Computed values

low cristobalite (SiO2)
functional: DFT-PBEsol
lowest optical phonon at the zone centre (negative if imaginary): 38.67 cm⁻¹

diamond-cubic Ge
functional: DFT-PBE
shear modulus (Hill average): 43.18 GPa
Young's modulus (Hill average): 104.2 GPa
elastic constant C11: 102.3 GPa
elastic constant C12: 37.44 GPa
elastic constant C44: 52.28 GPa
Poisson's ratio (Hill average): 0.206
experiment: shear modulus 55.3 GPa, Young's modulus 138 GPa, C11 129 GPa (cubic, single crystal, 298 K), C12 48.23 GPa (single crystal, 298 K), C44 68.3 GPa (diamond, 298 K, ultrasound), Poisson's ratio 0.27 (diamond, 300 K)

Cu1 Sc1 Se4 Zn2 [I-42m], -3% isotropic strain within the (001) plane
functional: DFT-PBE
remark: doubtful
strain normal to the (001) plane: 3.891 %

Ga1 Ru6 Sn1 [P-6m2]
functional: SevenNet-l3i5 (machine-learned potential)
volume: 14.8 Å³/atom

Ge1 Mo1 Si3 W1 [Amm2], [001] axis strained uniaxially by -2.25%
functional: PET-OMAD-S (machine-learned potential)
volume: 13.5 Å³/atom

C5 Mo2 Si2 Ti1 [R3m]
functional: SevenNet-0 (machine-learned potential)
shear modulus (Hill average): 36.64 GPa
Young's modulus (Hill average): 104.1 GPa
elastic constant C11: 275.4 GPa
elastic constant C12: 162.9 GPa
elastic constant C13: 201.2 GPa
elastic constant C33: 320.4 GPa

Li2Cr2TeO6 [C2/m]
functional: DFT-r2SCAN
net moment: 0.00 μB/atom

Ni2 Pd1 [Immm]
functional: MACE-MPA-0 (machine-learned potential)
energy of formation: 0.04 eV/atom

La1 O3 Y1 [P3m1], [11-20] axis strained uniaxially by +1%
functional: DFT-PBEsol
lowest optical phonon at the zone centre (negative if imaginary): 119.4 cm⁻¹
mean electronic relative permittivity: 4.709
long-wavelength refractive index (mean over directions): 2.170

cubic ZrO2 [Fm-3m]
functional: DFT-PBE
bulk modulus: 238 GPa
experiment: ZrO2 (cubic, Fm-3m): bulk modulus 239 GPa (film, nanostructure, nanocrystalline, 5-10 nm grains, stabilizer-free, derived from indentation, nanoindentation)

Mo1 Nb1 Ru4 Ti2 [Pmmm]
functional: DFT-PBE
volume: 15.0 Å³/atom

Sn3GeO8 [Pmmm], -1.5% biaxial strain in the (001) plane, other dimensions held
functional: DFT-PBEsol
mean electron mass: 0.20 m_e

In2 S1 Te1 [Ama2], P = 2 GPa
functional: DFT (LDA)
longest distance from In to its first shell of neighbours: 4.101 Å
change in volume: -5.940 %

InSc5N6 [Cm]
functional: PET-MAD-S 1.6 (machine-learned potential)
remark: without LO-TO splitting
top optical phonon: 640 cm-1

Fe6 In3 Li1 Sb3 [P-6m2]
functional: DFT-PBE
density of states within about 0.4 eV of the Fermi level: 0.663 states/eV per atom
spin polarisation near the Fermi level: -32.69 %
largest spin moment on one atom: 2.246 μB

K2 Se3 [Cmc21], -1% isotropic strain within the (010) plane
functional: DFT (LDA)
mean electron mass: 0.58 m_e

A-site-ordered perovskite CaCu3Ti4O12, +1.5% isotropic strain within the (001) plane
functional: DFT-PBEsol
largest spin moment on one atom: 0.523 μB
experiment: unstrained CaCu3Ti4O12 (perovskite-like, Im-3): ordered moment 1 μB (powder, for Cu, neutron diffraction)

pyrite-type CdS2
functional: DFT-r2SCAN
computed band gap: 1.56 eV

Au3 Cu1 Sn4 [P2/m]
functional: DFT-PBEsol
density of states within about 0.2 eV of the Fermi level: 0.340 states/eV per atom

Hg4 S1 Se1 Te2 [P1]
functional: Stillinger-Weber (force field)
bulk modulus: 49 GPa

Ge4 W1 Zr1 [P2], ε_biax = +1.5% in the (001) plane, all other strains zero
functional: DFT-PBE
density of states within about 0.4 eV of the Fermi level: 0.373 states/eV per atom
energy relative to the unstrained cell: 7.865 meV/atom
mean in-plane stress, positive in tension: 4.987 GPa

Mg1 Se2 Zn1 [R3m]
functional: DFT-PBEsol
volume: 24.2 Å³/atom

O4 Si1 Sn1 [P-6m2]
functional: DFT-PBE
computed band gap: 2.59 eV

C1 In2 S1 [R3m]
functional: r2SCAN+rVV10
energy of formation: 0.08 eV/atom